Calculated properties

When BiSe$_3$ (space group P4/mmm) is calculated with r2SCAN+D3(BJ), the calculated energy gap is 0.00 eV. We ran DFT (PBEsol) on an ultrathin sheet of ZnSiTe$_3$ (remark: without LO-TO splitting) and found that its ω$_{max}$(Γ) is 346 cm^-1. Experimentally, SnSe2 (P-3m1) at ambient pressure has a = 3.81, c = 6.14 Å (single crystal). Experimentally, SnSe2 (trigonal, P-3m1) at ambient pressure has a density of 6.01 g/cm³. When 1T-SnSe$_2$ (at 8 GPa) is calculated with PBE+D3(BJ), the lattice parameter a is 3.744 angstrom, the c lattice constant is 5.417 angstrom, the calculated density is 6.986 g/cm3, the mean NN distance is 2.680 angstrom, the shortest Se–X distance (X in the first shell) is 2.680 angstrom and the distance from Se to its farthest first-shell neighbor is 2.680 angstrom. As measured, unstrained NiFe (P4/mmm) has a volume of 11.49 Å³/atom (diffraction). We ran MEAM (force field) on tetrataenite (NiFe) (+1.2% biaxial strain in the (001) plane) and found that its atomic volume is 11.7 Å³ per atom.